calcite-type gallium orthoborate
functional: MACE-MPA-0 (machine-learned potential)
volume: 9 Å³ per atom
measured: volume = 8.53 Å³/atom (100 K, diffraction)

Cu2HfWO6 (R-3)
functional: DFT (PBEsol)
volume: 11 Å³ per atom

Sn3Ge3N8 (R3), +1.6% biaxial strain in the (0001) plane
functional: DFT (PBE)
volume: 14 Å³ per atom

ScCu2GaO4 (P-3m1), -3% (0001) biaxial strain
functional: MACE-MPA-0 (machine-learned potential)
volume: 12 Å³ per atom

MoVSe4 (Cmmm)
functional: MACE-MPA-0 (machine-learned potential)
volume: 22 Å³ per atom

Fe2Co3Au3 (P4mm)
functional: EAM (force field)
remark: doubtful: it relaxed to a cell whose proportions differ from the given one's by over 8%
volume: 13 Å³ per atom

WHg3 (I4/mmm)
functional: DFT (PBE)
volume: 20 Å³ per atom

WReO6 (P4/mmm), external pressure of 3 GPa
functional: PET-OMat-S (machine-learned potential)
volume: 14 Å³ per atom

RbLiTa2O6 (Fm-3m), at 7.5 GPa
functional: PET-OMat-S (machine-learned potential)
volume: 12 Å³ per atom

Ba2SrZr3O9 (Pmm2)
functional: rigid-ion Morse (force field)
remark: doubtful
volume: 15 Å³ per atom

θ-TaN (P-6m2)
functional: BLYP
volume: 11 Å³ per atom
measured: volume = 10.78 Å³/atom (diffraction)

CoAuNi2Ge4 (Pm)
functional: DFT (PBE)
volume: 15 Å³ per atom

AgPbAs (P4_2/mmc), external pressure of 1.5 GPa
functional: DFT (PBEsol)
volume: 26 Å³ per atom

Nb2TaGeO8 (Pmm2), external pressure of 8 GPa
functional: DFT (PBEsol)
volume: 10 Å³ per atom

Pb2SeTe (P-4m2)
functional: DFT (PBEsol)
volume: 43 Å³ per atom

Zn2GaIn3O8 (R-3m)
functional: PET-OMat-S (machine-learned potential)
volume: 13 Å³ per atom